8H-BaMnO3 (P63/mmc): calculated and measured properties

### Volume
| source | value | notes |
|---|---|---|
| r²SCAN+U | 13.15 Å³/atom | calculated |
| measured | 13.03 Å³/atom | diffraction |